Simulation summary

Formula; Symmetry; System; Method; Remark; Result; expt.
ZnHg2Te3; C2; Al-for-Hg substitution, 1 of 8 replaced; DFT (PBEsol); -; "lattice constant a 7.420 Å; lattice constant b 4.452 Å; lattice constant c 10.21 Å; mean distance from the doped site to its 2 nearest neighbours 2.662 Å; change in volume per atom -1.235 %"; -
InGaAsBi; R3m; (11-20) surface, 13.2 Å film; DFT (r2SCAN); -; "mean distance to the nearest neighbour 2.567 Å; distance between the film's outermost nuclei 11.82 Å; shortest distance between two atoms 2.414 Å"; -
MoRuP; P-62m; (10-10) surface, 15.7 Å film; PET-OMat-S (machine-learned potential); -; surface energy 2.49 J/m2; -
TiZrHfN3; Fmm2; -; DFT (PBEsol); -; density of states within about 0.4 eV of the Fermi level 0.346 states/eV per atom; -
SnSi7; P-43m; neutral Si vacancy (next to 3 Si and 1 Sn), 32-atom supercell, Si-rich conditions; PET-OMat-S (machine-learned potential); -; formation energy 2.28 eV; -
wurtzite ZnTe; P63mc; (10-10) surface, 7.4 Å film; DFT (PBEsol); -; electron affinity 3.43 eV; ZnTe (F-43m): electron affinity = 3.5 eV (300 K)
Sb4Se3Te3; C2/m; two-dimensional (2D) nanosheet, 1-layer-thick film; DFT (LDA); -; computed smallest direct gap 0.881 eV; -
Ga2SeS; C2/m; sheet, 2 layers; DFT (LDA); -; electron affinity 4.25 eV; -
GeSb2Se4; R3m; sheet, 1 layer; hybrid DFT (HSE06); doubtful; electron affinity 4.69 eV; -
GaCuSeTe; Cc; -; DFT (PBE); -; shortest distance between two atoms 2.445 Å; -
BN (boron nitride); P-6m2; -; DFT (LDA); -; computed band gap 4.24 eV; optical gap = 6.04 eV (deep-UV cryogenic micro-photoluminescence of the exciton)
NbTa5N6; Pmm2; C-for-N substitution (site 3 of 4), 1 of 12 replaced; DFT (PBEsol); -; substitution energy 1.91 eV; -
Pt2GeSi; Cm; -; DFT (PBEsol); doubtful: it includes the strain energy of another functional's geometry; formation energy -0.61 eV/atom; -
ZrHfN2; P4/nmm; -; DFT (PBE); -; density of states within about 0.4 eV of the Fermi level 0.298 states/eV per atom; -
Zn2CdMgS4; Cm; (010) surface, film thickness 9.8 Å; DFT (LDA); -; electron affinity 4.16 eV; -
LaRbO2; R-3m; -; SevenNet-0 (machine-learned potential); -; formation energy -2.66 eV/atom; -
CdSiN2; R3m; (11-20) surface, film thickness 4.7 Å; DFT (PBEsol); -; electron affinity 4.66 eV; -
AlBN2; P3m1; (11-20) surface, film thickness 7.2 Å; vdW-DF; -; computed smallest direct gap 2.510 eV; -
Cd2SeTe; R3m; -; DFT (r2SCAN); -; "computed widest gap near the Fermi level 0.690 eV; computed gap between filled and empty levels 0.690 eV"; -
CuGaW2O8; P2; -; DFT (r2SCAN); -; "computed widest gap near the Fermi level 0.672 eV; computed gap between filled and empty levels 0.672 eV"; -
wurtzite SiGe; -; (10-10) surface, hydrogen-terminated film, 10.2 Å thick; GLLB-SC; -; computed smallest direct gap 1.347 eV; -
Sn2S3Se; Cm; two-dimensional (2D) nanosheet, 2-layer; r²SCAN+D3(BJ); -; "mean distance to the nearest neighbour 2.592 Å; height between the outermost atoms 9.131 Å; mean spacing of the layers 6.058 Å"; -
Mn2SeSO8; Amm2; -; DFT (r2SCAN); -; magnetic moment 0.83 μB/atom; -
WGeSi; I4mm; (100) surface, film thickness 4.9 Å; PET-OMAD-S (machine-learned potential); -; surface energy 2.31 J/m2; -
Ti2O3; R-3c; -; DFT (PBE); doubtful; density of states within about 0.2 eV of the Fermi level 0.385 states/eV per atom; -
Si (silicon); -; (001) surface, hydrogen-terminated film, 4.1 Å thick; PET-OMat-S (machine-learned potential); -; surface energy relative to the bulk and H2 molecules 0.372 J/m²; -
K3TlCl4; Pm-3m; -; DFT (PBE); -; "density 2.909 g/cm³; mean distance to the nearest neighbour 3.210 Å; lattice constant a 6.420 Å; mean distance from K to its 6 nearest neighbours 3.210 Å; mean distance from Tl to its 6 nearest neighbours 3.210 Å"; -
AgRbF3; Pm-3m; neutral Rb vacancy, 35 atoms/cell; DFT (LDA); -; density of states within about 0.4 eV of the Fermi level 0.267 states/eV per atom; -
GeSb2Te4 (GST124); R3m; two-dimensional (2D) nanosheet, 1-layer-thick film; DFT (LDA); -; cleavage energy 0.33 J/m2; -
Ti2Zr3N5; R-3m; neutral N vacancy (site 1 of 3), 40 atoms/cell; DFT (PBE); -; "mean outward shift of the defect site's first shell of neighbours 0.069 Å; largest shift of a host atom 0.103 Å"; -
CsH2PO4; P21/m; -; MACE-MPA-0 (machine-learned potential); -; volume 15.4 Å³/atom; volume = 14.67 Å³/atom (diffraction)
Sc2O3 (scandium oxide); C2/m; -; DFT (PBE); doubtful: it includes the strain energy of another functional's geometry; formation energy -3.57 eV/atom; Sc2O3 (Ia-3): formation enthalpy = -1908 kJ/mol (298 K, Kubaschewski thermochemical tables)